Calculated properties

Within DFT (r2SCAN), Ca$_{3}$Mg$_{3}$CuTl$_{2}$ (P-62m) is found to have a volume of 26 Å³/atom.

SrZnBr$_{4}$ (I-42m) was studied in r2SCAN+rVV10, where its volume equals 31 Å³/atom.

Within r2SCAN+D4, AgHgNO3 (Cm) is found to have a volume of 15 Å³/atom.

Within DFT (r2SCAN), Ni$_{4}$CuInGe (P4/mmm) is found to have a volume of 13 Å³/atom.

Within r2SCAN+rVV10, Tl$_{2}$PbMo$_{2}$O$_{8}$ (R-3m) is found to have a volume of 17 Å³/atom.

NbP$_{3}$ (Pnma) was studied in DFT (r2SCAN), where its volume equals 18 Å³/atom.

As measured, LiAlO2 (P41212) has a volume of 10.52 Å³/atom (diffraction). Within DFT (r2SCAN), LiAlO$_{2}$ (P6$_{3}$mc) is found to have a volume of 8 Å³/atom.

FePSe (P2$_{1}$/c) was studied in DFT (r2SCAN), where its volume equals 14 Å³/atom.

Experimentally, HgI2 (P42/nmc) has a volume of 39.46 Å³/atom (diffraction). α-HgI$_{2}$ (P4$_{2}$/nmc) was studied in HSE06+D3, where its volume equals 39 Å³/atom.

Yb$_{3}$Ag$_{11}$ (Amm2) was studied in DFT (r2SCAN), where its volume equals 20 Å³/atom.

Within DFT (r2SCAN), SrB$_{2}$C$_{2}$ (I4/mcm) is found to have a volume of 12 Å³/atom.

Within DFT (r2SCAN), AgCdAl$_{8}$ (P-3m1) is found to have a volume of 17 Å³/atom.

Within DFT (r2SCAN), CsInH4 (R3m) is found to have a volume of 23 Å³/atom.

In the lab, Ba2P2S6 (P21/c) shows a volume of 25.44 Å³/atom (diffraction). Ba$_{2}$P$_{2}$S$_{6}$ (P2$_{1}$/c) was studied in r2SCAN+rVV10, where its volume equals 26 Å³/atom.

Within DFT-PBE, KLiSe$_{3}$ (Cmc2$_{1}$) is found to have a volume of 26 Å³/atom.

MgHfN$_{2}$ (R-3m) was studied in hybrid DFT (HSE06), where its volume equals 11 Å³/atom.

(NH4)2PdCl4 (P422) was studied in HSE06+D3, where its volume equals 14 Å³/atom.

Within r2SCAN+rVV10, Rb$_{2}$ZrBr$_{6}$ (Fm-3m) is found to have a volume of 33 Å³/atom.

GaSeI (Pmn2$_{1}$) was studied in HSE06+D3, where its volume equals 29 Å³/atom.

Experiment gives KF (Fm-3m) a volume of 19.11 Å³/atom (diffraction). KF (Fm-3m) was studied in DFT (r2SCAN), where its volume equals 19 Å³/atom.

Within DFT (r2SCAN), Sr2PdC3 (P2/m) is found to have a volume of 17 Å³/atom.

In experiments on LaCuOS (P4/nmm), the volume is 17.00 Å³/atom (diffraction). Within r2SCAN+rVV10, LaCuOS (P4/nmm) is found to have a volume of 17 Å³/atom.

Within DFT (r2SCAN), Y3C4H2 (Cmmm) is found to have a volume of 12 Å³/atom.

Within DFT (r2SCAN), Y$_{2}$MgSi$_{2}$ (P4/mbm) is found to have a volume of 22 Å³/atom.